First-principles data

NiGa2S4 in No. 12, -1.5% strain applied along the [010] axis | OFR2 | net magnetization 0.00 μB per atom
Ag3Al2GaS6 in No. 157 | r2SCAN (remark: doubtful) | effective mass of electrons 0.42 m₀
K2TlCl3 in No. 71, +1.5% (100) biaxial strain, out-of-plane dimension fixed | LDA | calculated lowest direct band-gap energy E_dir 3.783 eV
Sc6As2PSe3 in No. 12 | BEEF-vdW | mean density of states in a window of roughly ±0.4 eV centred on EF 0.450 states/eV per atom
full-Heusler Co2FeSi, biaxial ε∥ = +2.25%, (001) plane | PBEsol+DMFT | max. long-lived d moment (PM state) 2.524 μB | largest unscreened (instantaneous) d-shell local moment 2.728 μB
TaCoCuAl in No. 25 | HSE06 | calculated VBM–CBM gap 0.00 eV
Ta4CP2N in No. 164, lattice fixed to that of V4CP2N | HSE06 | mean density of states in a window of roughly ±0.2 eV centred on EF 0.315 states/eV per atom
MgZnIn4O8 in No. 160 | r2SCAN | formation enthalpy -1.94 eV atom⁻¹
PbVO2H in No. 123 | PBEsol (remark: not the ground state; doubtful) | formation enthalpy -1.19 eV atom⁻¹
Cd3Zn2Te5 in No. 119 | B1WC | calculated VBM–CBM gap 1.58 eV [expt.: Zn0.40Cd0.60Te (alloy, F-43m): band gap 1.84 eV (film, 4.5 K, exciton photoluminescence plus binding energy)]
In3GaSb2As2 in No. 8 | SevenNet-l3i5 (machine-learned potential) | compression modulus 42 GPa
HfZrO4 in No. 65 | PET-MAD-S 1.6 (machine-learned potential) | V/N 12.7 A^3/atom
Sn4S2TeSe in No. 6 | LDA | compression modulus 37 GPa
Zr3S4Te2 in No. 164, biaxial ε∥ = -0.5%, (0001) plane | rVV10 | minimum optical phonon frequency ω_min at the Γ point (imaginary modes negative) 19.23 cm^-1
GaSb3STe5 in No. 160 | r2SCAN | calculated VBM–CBM gap 0.00 eV
AgInC4P2N2 in No. 35 | PET-OMAD-S (machine-learned potential) (remark: without LO-TO splitting) | ω_max(Γ) 2237 cm^-1